Q: What does PET-OMAD-S (machine-learned potential) give for MgCN₂ (R3̄m, #166) (remark: without LO-TO splitting)?
A: The ω_max(Γ) is 2123 cm⁻¹.

Task: estimate the hybrid DFT (HSE06) result for Ta₄GaSi (I422, #97) (remark: doubtful: it includes the strain energy of another functional's geometry).
Answer: E_f -0.50 eV atom⁻¹

Q: What does PET-OMat-S (machine-learned potential) give for BaAl₂S₄ (I422, #97)?
A: The E_f is -1.50 eV atom⁻¹.

Task: estimate the PET-OMat-S (machine-learned potential) result for Ba₂SnMnO₆ (Fm3̄m, #225) (remark: not the ground state).
Answer: lowest zone-centre optic mode frequency (negative when imaginary) 120.8 cm⁻¹

Task: estimate the DFT (PBEsol) result for SrCa₃Ge₂O₈ (Pm, #6).
Answer: lowest zone-centre optic mode frequency (negative when imaginary) 23.43 cm⁻¹, average high-frequency dielectric constant 4.059 and directionally averaged long-wavelength refractive index 2.015

Q: What does DFT (r2SCAN) give for anti-K2NiF4-type Ca₄Sb₂O (remark: without LO-TO splitting)?
A: The ω_max(Γ) is 343 cm⁻¹.

Task: estimate the BEEF-vdW result for Hf₅Co (P4/mmm, #123).
Answer: elastic stiffness constant C33 156.3 GPa, elastic stiffness constant C44 60.74 GPa, polycrystalline Poisson's ratio ν (Hill average) 0.308, longitudinal wave velocity of the polycrystalline aggregate 3.803 km/s, polycrystalline shear wave velocity 2.003 km/s and Debye temperature Θ_D from the average sound velocity 245.2 K

Q: What does HISS give for CrB₂ (P6₃/mmc, #194) (remark: without LO-TO splitting)?
A: The ω_max(Γ) is 1096 cm⁻¹.

Task: estimate the hybrid DFT (HSE06) result for Sn3Ge5 (P-4m2) (-1.5% biaxial strain in the (110) plane).
Answer: volume 26.8 A^3/atom

Task: estimate the MS1 result for BePb₂SSe₂ (P3̄m1, #164).
Answer: E_f -0.32 eV atom⁻¹

Q: What does DFT (r2SCAN) give for Rb₂PdF₂Br₂ (Pmm2, #25)?
A: The a-axis lattice constant is 4.001 Å, the unit-cell parameter b is 6.985 Å, the c is 6.944 Å, the density is 4.066 g/cm^3, the mean nearest-neighbour distance is 2.398 Å and the average Br nearest-neighbor distance is 2.392 Å.

Task: estimate the DFT (PBEsol) result for YScIrZn (F4̄3m, #216) (remark: without LO-TO splitting).
Answer: ω_max(Γ) 215 cm⁻¹

Q: What does PET-OMat-S (machine-learned potential) give for Ti₅Co (P4/mmm, #123)?
A: The volume is 15.8 A^3/atom.

Task: estimate the DFT (LDA) result for ordered HgS₀.₆Te₀.₄ (I4̄m2, #119).
Answer: elastic stiffness constant C44 19.40 GPa, polycrystalline Poisson's ratio ν (Hill average) 0.383, longitudinal wave velocity of the polycrystalline aggregate 3.075 km/s, polycrystalline shear wave velocity 1.340 km/s and Debye temperature Θ_D from the average sound velocity 148.1 K

Task: estimate the SevenNet-0 (machine-learned potential) result for Ga₄PAs₂Sb (I4̄, #82).
Answer: B_0 56 GPa

Task: estimate the DFT (PBEsol) result for rock-salt CaO (Fm3̄m, #225) (-1.6% uniaxial strain along [110]) (remark: without LO-TO splitting).
Answer: ω_max(Γ) 292 cm⁻¹
Measurements on unstrained CaO (Fm-3m) find a highest zone-centre phonon of 295 cm⁻¹ (infrared dielectric response).

Task: estimate the hybrid DFT (HSE06) result for ordered Hg₀.₂₅Mg₀.₇₅Se (Amm2, #38).
Answer: computed electronic band gap 1.96 eV

Task: estimate the MS2 result for Zr₂Pb₂CGe₃ (Pmm2, #25).
Answer: D(E) averaged from about 0.2 eV below to about 0.2 eV above E_F 0.557 states/eV per atom

Q: What does DFT (LDA) give for Sc2YAlO6 (R-3)?
A: The computed electronic band gap is 4.43 eV.

Q: What does DFT (r2SCAN) give for MgLu₂TiO₆ (R3̄, #148)?
A: The directionally averaged hole effective mass (harmonic mean) is 0.995 m_e.

Task: estimate the DFT (r2SCAN) result for AgCuAl₂S₂Te₂ (C2, #5).
Answer: average distance from the Al site to its 4 nearest neighbors 2.448 Å

Q: What does HSE12s+SOC give for Nb4Se3S (P-6m2)?
A: The computed electronic band gap is 0.00 eV.

Q: What does OFR2 give for HfAg₂ (P4/nmm, #129)?
A: The volume is 18.4 A^3/atom.

Q: What does WC give for Al₃GaN₂AsSb (Pmm2, #25) (remark: doubtful: it includes the strain energy of another functional's geometry)?
A: The E_f is -0.44 eV atom⁻¹.

Task: estimate the r2SCAN+D3(BJ) result for Hf₃S₂Se₂Te₂ (C2/m, #12).
Answer: mean interatomic distance between hafnium and its 6 nearest neighbouring atoms 2.697 Å

Task: estimate the HSE06+BSE result for YLuPAsO₈ (I4̄m2, #119) (remark: doubtful).
Answer: lowest direct exciton binding energy 0.873 eV and 589 nm refractive index with excitonic contributions included 1.871

Task: estimate the revTPSS result for Li₂ScO₆I (R3̄, #148) (at 8 GPa).
Answer: volume 10.1 A^3/atom

Q: What does MACE-MPA-0 (machine-learned potential) give for Cu2InGaS4 (I-4)?
A: The lowest zone-centre optic mode frequency (negative when imaginary) is 75.68 cm⁻¹.

Task: estimate the DFT (r2SCAN) result for Bi₈Pd₃Rh (C2/m, #12).
Answer: mean interatomic distance between palladium and its 8 nearest neighbouring atoms 2.957 Å and mean interatomic distance between rhodium and its 8 nearest neighbouring atoms 2.918 Å

Task: estimate the PET-OMAD-S+D3(BJ) (machine-learned potential) result for Cd₂Pb₂S₃Te (R3m, #160) (remark: without LO-TO splitting).
Answer: ω_max(Γ) 283 cm⁻¹

Task: estimate the hybrid DFT (HSE06) result for LaTlS2 (R-3m).
Answer: computed electronic band gap 2.71 eV

Task: estimate the GFN1-xTB (tight binding) result for GaAl2As3 (C2221).
Answer: G_Hill 28.61 GPa, polycrystalline Young's modulus (Hill) 74.57 GPa, polycrystalline Poisson's ratio ν (Hill average) 0.303, Vickers hardness (empirical model) 4.321 GPa, longitudinal wave velocity of the polycrystalline aggregate 4.852 km/s and polycrystalline shear wave velocity 2.580 km/s